Simulation summary

HfZrVO₆ [P3m1, #156] by PW91 => average volume per atom 10.4 Å³ per atom
Mo₃Cr₃Si₂ [R32, #155] by revPBE => DOS within ~0.2 eV of EF 0.637 states/eV per atom
ordered VNiSn₀.₂₅Si₀.₇₅ [P4̄3m, #215], uniaxial [111] strain of -2.4%, laterally clamped by GGA-PBE => ⟨dNN⟩ 2.341 Å, minimum distance from V to its nearest neighbors 2.248 Å, largest V–ligand distance in the first coordination shell 2.465 Å
PtAu3 [Pm-3m], on the lattice of Ru3Pt by rev-vdW-DF2 => longitudinal sound velocity vl (polycrystalline) 4.973 km s⁻¹, transverse acoustic velocity vT in polycrystalline form 1.755 km s⁻¹, elastic Debye temperature θD 246.7 K
Rb2AgInBr6 [Fm-3m] by PET-OMAD-S (machine-learned potential) => average volume per atom 32.0 Å³ per atom
MgS [P6₃mc, #186], (112̄0) in-plane biaxial strain of -2.25% by HSE => computed band gap Eg 4.54 eV
C15 YIr2 [Fd-3m] by MACE-MPA-0 (machine-learned potential) => average volume per atom 18.2 Å³ per atom [experimental value: volume = 17.58 Å³/atom (diffraction)]
HfTe₂ [P3̄m1, #164] by LDA => DOS within ~0.2 eV of EF 0.310 states/eV per atom, average vF 5.226 10⁵ m/s